HoN (Fm-3m): theory against experiment

Formation energy
- calculated, DFT-PBEsol: -1.894 eV/atom
- calculated, RPBE: -1.548 eV/atom
- calculated, DFT-PBE: -1.719 eV/atom
- calculated, r2SCANh: -2.041 eV/atom
- calculated, SCAN: -2.006 eV/atom
- calculated, LAK: -1.858 eV/atom
- calculated, r2SCAN0: -2.05 eV/atom
- calculated, BLYP: -1.725 eV/atom
- calculated, HSEsol: -1.98 eV/atom
- calculated, MS2: -1.803 eV/atom
- calculated, PBE0: -1.866 eV/atom
- calculated, DFT-r2SCAN: -2.041 eV/atom
- calculated, revPBE: -1.573 eV/atom
- calculated, DFT (LDA): -2.091 eV/atom
- lab: -356 kJ/mol, or -1.84 eV/atom (formation enthalpy, rock salt)

Volume
- calculated, revPBE+D3: 14.12 Å³/atom
- calculated, SCAN: 14.15 Å³/atom
- calculated, DFT-r2SCAN: 14.28 Å³/atom
- calculated, PBE0: 14.26 Å³/atom
- calculated, DFT (LDA): 13.64 Å³/atom
- calculated, HSE06+D3: 13.82 Å³/atom
- calculated, PBE+D3: 14.17 Å³/atom
- calculated, DFT-PBE: 14.49 Å³/atom
- calculated, DFT-PBEsol: 13.65 Å³/atom
- calculated, BEEF-vdW: 14.59 Å³/atom
- calculated, r2SCAN+rVV10: 14.14 Å³/atom
- calculated, RPBE: 14.82 Å³/atom
- calculated, MS2: 14.06 Å³/atom
- calculated, DFT-HSE06: 14.25 Å³/atom
- lab: 14.47 Å³/atom (diffraction)
- lab: 14.44 Å³/atom (diffraction)

Net moment
- calculated, DFT (LDA): 2.001 μB/atom
- calculated, WC: 2.034 μB/atom
- calculated, r2SCAN+rVV10: 2 μB/atom
- calculated, DFT-PBE: 2.002 μB/atom
- calculated, DFT-PBEsol: 2.002 μB/atom
- lab: 4.6 μB (saturation moment per atom, 0 K)

Density
- calculated, DFT-PBE: 10.25 g/cm³
- calculated, DFT-r2SCAN: 10.38 g/cm³
- calculated, DFT-PBEsol: 10.88 g/cm³
- lab: 10.19 g/cm³ (X-ray density)

Lattice constant a
- calculated, DFT-PBE: 4.876 Å
- calculated, SCAN: 4.837 Å
- calculated, PBE0: 4.85 Å
- calculated, revPBE+D3: 4.834 Å
- calculated, HSE06+D3: 4.8 Å
- calculated, DFT (LDA): 4.778 Å
- calculated, DFT-r2SCAN: 4.85 Å
- calculated, rev-vdW-DF2: 4.849 Å
- calculated, RPBE: 4.913 Å
- calculated, DFT-HSE06: 4.849 Å
- calculated, vdW-DF-cx: 4.832 Å
- calculated, AM05: 4.82 Å
- calculated, vdW-DF3-opt2: 4.842 Å
- calculated, DFT-PBEsol: 4.78 Å
- lab: 4.875 Å (NaCl type)